Simulation summary

Formula & Space group & Case & Method & Remark & Average volume per atom [A^3/atom] & experiment \\
\hline
ScTi$_5$ & P-62m, #189 & - & HSE06 hybrid DFT & - & 18.2 & - \\
WRuIr$_2$ & I-4m2, #119 & - & PET-OMat-S (machine-learned potential) & - & 14.7 & - \\
HfS & P63/mmc & - & AM05+SOC & - & 16.4 & - \\
rhombohedral nickel subselenide & - & - & WC & - & 14.9 & volume 15.22 Å³/atom (diffraction) \\
Lu$_3$InS$_6$ & R3, #146 & - & WC & - & 22.9 & - \\
CsBeBrCl$_2$ & Cc, #9 & uniaxial [100] strain of -1.2% & r2SCAN meta-GGA & - & 31.1 & - \\
MgCd$_2$WO$_6$ & R3, #146 & P = 2.5 GPa & OFR2 & doubtful & 11.4 & - \\
LaCoAl5 & P4/mmm & at 6 GPa & AM05 & - & 17.1 & - \\
Hf$_2$AlN$_3$ & Immm, #71 & - & r2SCAN meta-GGA & - & 10.7 & - \\
dimagnesium silicate (Mg$_2$SiO$_4$) & Cmc2$_1$, #36 & +1.2% equibiaxial strain in (001) & DFT (PBEsol) & - & 8.9 & unstrained Mg2SiO4 (Pnma): volume 10.37 Å³/atom (295 K, diffraction) \\
LuGeBi & Cmcm, #63 & - & SevenNet-l3i5 (machine-learned potential) & - & 25.1 & - \\
CaZrTi$_2$O$_7$ & C2, #5 & - & rigid-ion Morse (force field) & doubtful: it relaxed to a cell whose proportions differ from the given one's by over 8% & 14.4 & - \\